Simulation summary

We ran hybrid DFT (HSE06) on trigonal Ge₂Sb₂Se₃S₂ (P3̄m1) and found that its calculated Eg is 0.32 eV.
We ran hybrid DFT (HSE06) on monoclinic Y₃ONSe₂ (C2/m) and found that its calculated Eg is 3.04 eV.
When RbScS2 (R-3m) is calculated with hybrid DFT (HSE06), the calculated Eg is 2.77 eV.
When defect chalcopyrite mercury indium selenide is calculated with hybrid DFT (HSE06), the calculated Eg is 1.49 eV. When it is measured, the band gap is 1.58 eV (experimental column of Table 2).